Experimentally, the (10-10) surface of GaN (P63mc) has an electron affinity of 4.06 eV ((10-10) face, scanning tunnelling spectroscopy in vacuum). Calculations on a (10-10) slab of wurtzite gallium nitride in P6$_{3}$mc, No. 186 (film thickness 8.3 Å) with LDA yield an electron affinity of 4.40 eV.
With PBE+D3(BJ), we obtain for a 2D sheet of ZnSnSe$_{2}$ in R3m, No. 160 (2-layer-thick film) a mean NN distance of 2.565 Å, a thickness excluding van der Waals radii of 12.78 Å and an average interlayer spacing of 7.886 Å.